{"compound": "SbGaSe₂Te", "system": "free-standing 2D crystal", "method": "PBEsol", "remark": "doubtful", "electron affinity χ [eV]": 4.8}
{"compound": "triclinic Cd₆S₄SeTe", "space_group": "P1", "system": "In_Cd (next to 2 S, 1 Se and 1 Te), substitution level 1/12", "method": "AM05", "remark": "doubtful: it includes the strain energy of another functional's geometry", "substitution energy E_sub [eV]": 0.7}
{"compound": "rhombohedral MgLaSc₂Pd₄", "space_group": "R3̄m", "system": "(112̄0) facet, 11.4 Å thick film", "method": "HSE06", "density of electronic states g(E) within roughly 0.2 eV on either side of the Fermi level [states/eV per atom]": 0.535}
{"compound": "hexagonal ScNbN₂", "space_group": "P6₃/mmc", "system": "(112̄0) facet, 7.6 Å thick film", "method": "PBEsol", "work function Φ [eV]": 3.3}
{"compound": "tetragonal V₅W₂Cr", "space_group": "I4/mmm", "method": "HISS", "density of electronic states g(E) within roughly 0.2 eV on either side of the Fermi level [states/eV per atom]": 0.813}
{"compound": "hexagonal LaSF", "space_group": "P6̄m2", "system": "(112̄0) facet, 12.3 Å thick film", "method": "HSE12s", "theoretical E_g (direct) [eV]": 2.833, "experimental value": "bulk LaSF (P4/nmm): band gap = 2.71 eV (powder, diffuse reflectance)"}
{"compound": "hexagonal PtCuZn₃Sn₂", "space_group": "P6₃/mmc", "method": "r2SCAN", "a [Å]": 4.297, "cell parameter along the c axis [Å]": 15.38}
{"compound": "monoclinic Cr₂Hf₂C₃", "space_group": "C2/m", "system": "(001) facet, 4.8 Å thick film", "method": "HSE03", "net magnetic moment μ [Bohr magnetons per atom]": 0.8}
{"compound": "tetragonal Pd₂AuGa₂", "space_group": "P4/mbm", "method": "LDA", "density of electronic states g(E) within roughly 0.2 eV on either side of the Fermi level [states/eV per atom]": 0.298}
{"compound": "tetragonal TiCuAl₆", "space_group": "P4/mmm", "system": "Mg_Ti, substitution level 1/4", "method": "SG4", "substitution energy E_sub [eV]": 1.4}
{"compound": "trigonal InAl₃N₂As₂", "space_group": "P3m1", "system": "(112̄0) facet, 5.5 Å thick film", "method": "HSE06", "theoretical E_g [eV]": 1.3}
{"compound": "hexagonal MgAgZn", "space_group": "P6̄m2", "system": "Li_Zn, substitution level 1/12", "method": "r2SCAN+D4", "density of electronic states g(E) within roughly 0.4 eV on either side of the Fermi level [states/eV per atom]": 0.264}
{"compound": "orthorhombic Cd₃S₂Se", "space_group": "Pmn2₁", "system": "Zn_Cd (next to 4 S), substitution level 1/12", "method": "optB88-vdW", "theoretical largest energy gap near the Fermi level [eV]": 0.655, "theoretical highest occupied to lowest unoccupied eigenvalue gap [eV]": 0.655}
{"compound": "Pd2P", "space_group": "Fm-3m", "system": "(111) surface, 9.8 Å film", "method": "PET-OMAD-S (machine-learned potential)", "surface formation energy [J/m^2]": 0.8}
{"compound": "Al2Zr2TeSe", "space_group": "P4mm", "method": "HSE06", "density of electronic states g(E) within roughly 0.4 eV on either side of the Fermi level [states/eV per atom]": 0.518}
{"compound": "monoclinic Ga₃AlN₂As₂", "space_group": "Cm", "system": "neutral Alᵢ, 32-atom supercell", "method": "HSE06", "density of electronic states g(E) within roughly 0.4 eV on either side of the Fermi level [states/eV per atom]": 0.091}